Simulation summary

[SCAN+rVV10] TaNbN2 (Pmm2), 2 + 2 superlattice: DOS near EF (about ±0.4 eV) = 0.122 states/eV per atom
[HSE06+D3] scandium sesquiselenide, 2D slab, two layers, parallel, Se over Se: electron affinity (EA) = 4.68 eV
[r²SCAN] Sn2Ge2SeSTe2 (Pc), 2 + 2 superlattice: ΔEf = -0.21 eV atom⁻¹
[MACE-MPA-0+D3(BJ) (machine-learned potential)] SrCaO2 (R-3m), 1 + 1 superlattice: V/N = 15.4 Å³ per atom
[PET-OMAD-S (machine-learned potential)] Ti2Cd (I4/mmm): V/N = 17.6 Å³ per atom; vs experimental value: volume = 18.36 Å³/atom (diffraction)
[PET-OMat-S (machine-learned potential)] PuRh3B2 (P6/mmm): ΔEf = -0.58 eV atom⁻¹
[GGA-PBEsol] WZr2Ge2 (P4/mbm): ΔEf = -0.67 eV atom⁻¹
[PET-OMat-S (machine-learned potential)] AlCoFe2Sc2 (C2/m): V/N = 14.8 Å³ per atom
[r²SCAN] Y2N (P63mc): ΔEf = -1.26 eV atom⁻¹
[GGA-PBEsol] V4Ta2TiZrGe4 (Pmm2), 1 + 1 superlattice: DOS near EF (about ±0.4 eV) = 0.525 states/eV per atom
[r²SCAN] WBC (P2/m), 1 + 1 superlattice: DOS near EF (about ±0.4 eV) = 0.289 states/eV per atom
[SevenNet-0 (machine-learned potential)] IrCoLiSi (P3m1), 3 + 3 superlattice: ΔEf = -0.53 eV atom⁻¹
[vdW-DF-C09] YSn (Cmcm) (remark: doubtful: it includes the strain energy of another functional's geometry): ΔEf = -0.85 eV atom⁻¹
[r²SCAN] Pd2AlSn (Pmc21), 1 + 1 superlattice: V/N = 17.5 Å³ per atom
[PET-MAD-S 1.6 (machine-learned potential)] Pd6SnPb (Fm-3m), 1 + 1 superlattice: shear modulus (VRH average) = 49.40 GPa, isotropic Young's modulus in the Voigt–Reuss–Hill (VRH) scheme = 131.7 GPa, νH = 0.333, longitudinal sound velocity vl (polycrystalline) = 4.037 km/s, shear sound speed (polycrystalline) = 2.020 km/s, Debye temperature derived from elastic moduli = 264.8 K
[HSE] In2Te (C2/m) (remark: doubtful: it includes the strain energy of another functional's geometry): ΔEf = -0.21 eV atom⁻¹; vs experimental value: In2Te (phase not stated): formation enthalpy = -19.1 kcal/mol (298 K)
[rev-vdW-DF2] TlCaSCl, 2D slab, two layers, parallel, Tl over Cl (remark: doubtful): electron affinity (EA) = 6.27 eV
[r²SCAN] BSiGeAs (I212121), 1 + 1 superlattice: ΔEf = -0.03 eV atom⁻¹
[r²SCAN] HfScN2 (P4/mmm): V/N = 11.4 Å³ per atom
[PBEsol+DMFT] WC-type ruthenium monocarbide: calculated bandgap = 0.00 eV
[AM05] NiSi (Pmmn): calculated bandgap = 0.00 eV; vs experimental value: NiSi (Pnma): band gap = 0 eV (a metal, no gap)
[PET-MAD-S 1.6 (machine-learned potential)] Al2InNP2 (P3m1): Debye temperature derived from elastic moduli = 458.0 K
[HSE06+D3] ZrSeHI, 2D slab, two layers, turned 180°, Se over H: cell length a = 3.668 Å, vertical distance between the top and bottom atoms = 11.11 Å, spacing d between monolayer centers in the bilayer = 7.315 Å
[SG4] PtCaSi (P4/nmm): V/N = 19.9 Å³ per atom